HSE06+D3 gives BiYSe3 (space group Pnma, No. 62) a volume of 27.5 Å3/atom. DFT (r2SCAN) predicts that Zn16AuHo2 (space group R3m, No. 160) has a volume of 15.5 Å3/atom. DFT (r2SCAN) gives Nb4Tl4O13 (space group F-43m, No. 216) a volume of 14.3 Å3/atom. r2SCAN+rVV10 gives BeCu2GeS4 (space group I-42m, No. 121) a volume of 17.0 Å3/atom. r2SCAN+rVV10 predicts that Ru15SnC64O64 (space group C2/m, No. 12) has a volume of 15.3 Å3/atom. DFT (r2SCAN) gives pyrochlore Sn2Tb2O7 a volume of 12.8 Å3/atom. DFT (r2SCAN) predicts that In2Na2GeSe6 (space group Cc, No. 9) has a volume of 29.3 Å3/atom. Measurements on it find a volume of 28.33 Å³/atom (293 K, diffraction). HSEsol predicts that SnCdO3 (space group Pnma, No. 62) has a volume of 11.8 Å3/atom. DFT (r2SCAN) predicts that Ga2ZnGe3Te2 (space group C2, No. 5) has a volume of 26.4 Å3/atom. r2SCAN+U predicts that GaF3 (space group R-3c) has a volume of 11.5 Å3/atom. Experimentally, it has a volume of 11.77 Å³/atom (293 K, diffraction). DFT (r2SCAN) gives GaNbSi (space group Cmcm, No. 63) a volume of 15.4 Å3/atom. hybrid DFT (HSE06) gives Ga2Ca3N4 (space group C2/c, No. 15) a volume of 13.7 Å3/atom.